Simulation summary

With r²SCAN, we obtain for neutral Ga_Mo in tetragonal Ga3Mo (P42/mnm, tetragonal) (supercell size: 32 atoms) a mean outward relaxation of the nearest neighbours around the defect of 0.086 Å and a max. displacement of host atoms of 0.273 Å.
Calculations on tetragonal Ga3AuTi4 (P4/mmm, tetragonal) with PBEsol+DMFT yield a largest persistent d-electron local moment in the paramagnet of 0.309 μB, a maximum equal-time d-shell moment of 1.674 μB and a quasiparticle mass enhancement 1/Z of 1.302.
Calculations on a free-standing 2D crystal of rhombohedral PtSSe (R-3m, rhombohedral) (2-layer stack) with HSE06+D3 yield a calculated band gap Eg of 1.89 eV.
With SG4, we obtain for monoclinic AlAu3Ag4Cu (Cm, monoclinic) a density of states N(E) averaged over approximately EF ± 0.4 eV of 0.293 states/eV per atom.
With HSE06, we obtain for the (110) facet of tetragonal CrV2Ti (P4/mmm, tetragonal) (4.1-Å-thick slab) an electron work function of 4.50 eV.
Calculations on monoclinic Li3SbNi2O6 (C2/m, monoclinic) with mTASK yield a largest on-site spin moment of 1.706 μB. As measured, it has an ordered moment of 1.62 μB (for Ni, at a low temperature, by neutron diffraction, on a powder).
Calculations on orthorhombic Ga4PdCu3Y3 (Imm2, orthorhombic) with GGA-PBEsol yield a density of states N(E) averaged over approximately EF ± 0.4 eV of 0.567 states/eV per atom and a formation energy referenced to the Immm phases of Y3Pd4Ga4 and Y3Cu4Ga4 of -0.602 meV/atom.
Calculations on orthorhombic PdCoRu2W2Si6 (Fmm2, orthorhombic) with LDA (remark: doubtful: it includes the strain energy of another functional's geometry) yield a formation energy from the elements of -0.25 eV atom⁻¹.
With MACE-MPA-0 (machine-learned potential), we obtain for Co_As (3-fold site) in monoclinic As2Se3 (C2/m, monoclinic) (substitution level 1/12) (remark: doubtful: it includes the strain energy of another functional's geometry) a substitutional energy of 0.24 eV.
Calculations on the (0001) facet of D019 Co3Mo (6.0-Å-thick slab) with MACE-MPA-0 (machine-learned potential) yield a surface energy σ of 2.53 J m⁻².
With PBEsol+DMFT, we obtain for cubic NiTiSb (F-43m, cubic) a largest persistent d-electron local moment in the paramagnet of 0.334 μB, a maximum equal-time d-shell moment of 1.675 μB and a quasiparticle mass enhancement 1/Z of 1.313.
Calculations on the (110) surface of Tl2Cu2GeTe4 (Fmm2) (16.5 Å film) with HSE06 yield a calculated band gap Eg of 1.17 eV.
With HSE06, we obtain for rhombohedral Al3Ti (R-3m, rhombohedral) a density of states N(E) averaged over approximately EF ± 0.4 eV of 0.368 states/eV per atom.
With r²SCAN, we obtain for Pd5Zn2Al (I4/mmm) a length of lattice vector a of 4.048 Å, a length of lattice vector c of 13.89 Å, a D_calc of 10.07 g cm⁻³, a mean nearest-neighbour (NN) spacing of 2.630 Å and a minimum nearest-neighbour distance of 2.598 Å.
Calculations on neutral Sc_Zr in tetragonal AgRuZrSc (P4mm, tetragonal) (supercell size: 32 atoms) with r²SCAN yield a density of states N(E) averaged over approximately EF ± 0.4 eV of 0.709 states/eV per atom.
With HSE06+D3, we obtain for SnPtSSe3 (Cm) a calculated minimum direct band gap of 1.680 eV.